{"formula": "C15 ZrIr2", "xc": "DFT-PBEsol", "mean atomic volume [Å³/atom]": 16.5, "experiment": "volume = 16.61 Å³/atom (diffraction)"}
{"formula": "Ti7WSn2C4P2", "sg": "Aem2, No. 39", "case": "long dopant–dopant distance", "xc": "r2SCAN+SOC", "density of states N(E) averaged over approximately E_F ± 0.4 eV [states/eV per atom]": 0.413}
{"formula": "Na3Ca2BiO6", "sg": "Fddd", "xc": "DFT (LDA)", "remark": "doubtful: it includes the strain energy of another functional's geometry", "formation energy per atom [eV/atom]": -2.26}
{"formula": "SrFe2P4", "sg": "I4/mmm, No. 139", "case": "sulfur dopant on a phosphorus site, sublattice concentration 1/16", "xc": "SG4", "remark": "doubtful: it includes the strain energy of another functional's geometry", "ΔE_sub [eV]": 0.27}
{"formula": "GeFCl", "sg": "P1, No. 1", "case": "neutral vacant chlorine site (2-fold site), 36-atom simulation cell", "xc": "r2SCAN+rVV10", "cell spin magnetic moment [μ_B]": 1, "maximum local spin moment [μ_B]": 0.209}
{"formula": "L12 TiCo3", "sg": "Pm-3m", "case": "Ga substituting for Co, 1 in 24", "xc": "SevenNet-0 (machine-learned potential)", "ΔE_sub [eV]": -0.56}
{"formula": "In4NP2As", "sg": "Cm", "case": "(010) surface, 4.0 Å film", "xc": "DFT-PBEsol", "specific surface energy [J m-2]": 0.49}
{"formula": "Co2Pt3Ni4(001) surface", "sg": "C2/m, No. 12", "case": "11.1 Å thick layer", "xc": "HISS", "density of states N(E) averaged over approximately E_F ± 0.2 eV [states/eV per atom]": 0.207, "spin polarization near the Fermi level [%]": -6.87, "maximum local spin moment [μ_B]": 2.484}
{"formula": "AgAlS2", "sg": "P3m1", "case": "Ca substituting for Ag, 25% Ca", "xc": "DFT-r2SCAN", "R at 589 nm [%]": 15.29, "n(589 nm)": 2.274, "extinction coefficient at 589 nm": 0.132, "n(193 nm)": 2.461, "extinction coefficient at 193 nm": 1.865}
{"formula": "brookite TiO2(010) surface", "case": "9.2 Å thick layer", "xc": "DFT-HSE06", "E_vac − E_VBM [eV]": 8.93, "experiment": "TiO2 (anatase, I41/amd): ionisation energy = 7.3 eV (valence band maximum relative to vacuum)"}
{"formula": "Cu2ZnSnSe3Te", "sg": "Cm", "case": "In substituting for Zn, 1 in 4", "xc": "DFT-r2SCAN", "lattice parameter a [Å]": 8.286, "unit-cell parameter b [Å]": 8.298, "length of lattice vector c [Å]": 7.148, "average bond length at the dopant site (4 nearest neighbors) [Å]": 2.675, "ΔV_atom/V_atom [%]": 2.403}
{"formula": "InGa5P6", "sg": "Pmm2, No. 25", "case": "neutral vacant phosphorus site (site 1 of 4), 24-atom simulation cell", "xc": "r2SCAN0", "remark": "doubtful", "computed max. energy gap near E_F [eV]": 0.640, "cell spin magnetic moment [μ_B]": 0.500, "maximum local spin moment [μ_B]": 0.097}
{"formula": "K3Ba6Bi2SbO3", "sg": "C2/m", "xc": "DFT-r2SCAN", "effective mass of electrons [m₀]": 0.16}
{"formula": "FeIr2", "sg": "C2/m, No. 12", "xc": "HSE12s", "remark": "not the ground state", "density of states N(E) averaged over approximately E_F ± 0.2 eV [states/eV per atom]": 0.472, "spin polarization near the Fermi level [%]": -14.47, "maximum local spin moment [μ_B]": 3.706}
{"formula": "LaYGa2(110) surface", "sg": "P4/mmm, No. 123", "case": "15.3 Å thick layer", "xc": "optPBE-vdW", "density of states N(E) averaged over approximately E_F ± 0.2 eV [states/eV per atom]": 0.625}
{"formula": "ordered Sn0.25Ge0.75", "sg": "I-42d, No. 122", "case": "indium dopant on a tin site, sublattice concentration 1/8", "xc": "SevenNet-0 (machine-learned potential)", "ΔE_sub [eV]": 0.12}
{"formula": "SrSn2As2", "sg": "R-3m", "xc": "DFT-HSE06", "remark": "doubtful: it includes the strain energy of another functional's geometry", "formation energy per atom [eV/atom]": -0.59}
{"formula": "AuBi", "sg": "Fm-3m", "case": "(110) surface, 14.4 Å film", "xc": "r2SCAN+SOC", "electron work function [eV]": 4.43}
{"formula": "Mg3Zn4O7", "sg": "Imm2, No. 44", "case": "neutral vacant zinc site (site 2 of 2), 28-atom simulation cell", "xc": "RS-DDH", "computed max. energy gap near E_F [eV]": 1.851, "cell spin magnetic moment [μ_B]": 2, "maximum local spin moment [μ_B]": 0.458}
{"formula": "La2Ir4ZnGe3", "sg": "P-4m2, No. 115", "case": "neutral vacant lanthanum site, 30-atom cell, μ_i = μ_i(pure element)", "xc": "r2SCAN+SOC", "remark": "doubtful: it includes the strain energy of another functional's geometry", "defect formation energy [eV]": 4.71}
{"formula": "GaTaO4(110) surface", "sg": "C2/m, No. 12", "case": "3.6 Å thick layer", "xc": "MS-PBEl", "remark": "doubtful: it includes the strain energy of another functional's geometry", "specific surface energy [J m-2]": 0.56}
{"formula": "Mg2Pd3Sn", "sg": "P-3m1, No. 164", "xc": "MS0", "density of states N(E) averaged over approximately E_F ± 0.2 eV [states/eV per atom]": 0.342}
{"formula": "Ti4AlSiN2(11-20) surface", "sg": "P-6m2, No. 187", "case": "4.4 Å thick layer", "xc": "DFT-PBEsol", "specific surface energy [J m-2]": 2.40}
{"formula": "Mg4La2PtCu", "sg": "Amm2", "xc": "DFT-r2SCAN", "density of states N(E) averaged over approximately E_F ± 0.4 eV [states/eV per atom]": 0.559}